DFT results

Within revTPSS, GeMg<sub>8</sub>O<sub>16</sub>Si<sub>3</sub> (Pm) (remark: doubtful: it includes the strain energy of another functional's geometry) is found to have an E<sub>form</sub> of -2.75 eV atom⁻¹.

Within GW (G₀W₀@PBEsol), F<sub>5</sub>LaSr (P4/mmm) is found to have a theoretical electronic band gap of 8.55 eV.

Within r2SCAN, Ca5CrNi2O8 (P4/mmm) is found to have a volume of 12.2 Å3/atom.

In the lab, unstrained C6H4F8N2O6 (P-1) shows a volume of 11.69 Å³/atom (293 K, diffraction). C<sub>6</sub>H<sub>4</sub>F<sub>8</sub>N<sub>2</sub>O<sub>6</sub> (P-1) (-1% uniaxial strain along [100]) was studied in r2SCAN+D3(BJ), where its volume equals 10.4 Å3/atom.